DFT results

At the rVV10 level, RbPaF6 (space group No. 67) (at 2.5 GPa) shows a cell volume per atom of 16.8 Å3/atom. Experimentally, RbPaF6 (Cmme) at ambient pressure has a volume of 17.73 Å³/atom (diffraction). At the GGA-PBEsol level, Ga2Al4AsSb5 (space group P3m1) shows a Debye characteristic temperature from elastic data of 282.7 K. According to GGA-PBE, Sc11Fe3Ir (space group Fm-3m) has a unit-cell parameter a of 13.23 angstrom. According to PET-OMat-S (machine-learned potential), Hf8V (space group No. 139) has a cell volume per atom of 21.4 Å3/atom. At the r2SCAN meta-GGA level, Pb4GaTaO8 (space group No. 65) (on the lattice of Ba4GaTaO8) shows a median energy of optical transitions of 5.712 eV. At the GGA-PBEsol level, Ta4VPd (space group No. 38) (+1% uniaxial strain along [100]) shows an average DOS within approximately ±0.2 eV of the Fermi level of 0.917 states/eV per atom, an elastic strain energy of 0.715 meV atom⁻¹ and a stress along the uniaxial loading direction (positive for tension) of 1.477 GPa. According to DFT-LDA, VMnCoNi (space group Pmmm) has a lowest Γ-point phonon frequency excluding acoustic modes (imaginary reported as negative) of 196.5 1/cm. According to rigid-ion Morse (force field), inverse spinel magnesium orthotitanate (space group No. 74) (-1.5% biaxial strain in the (010) plane) has an elastic strain energy of 4.593 meV atom⁻¹ and a ⟨σ∥⟩ (tension positive) of -4.542 GPa.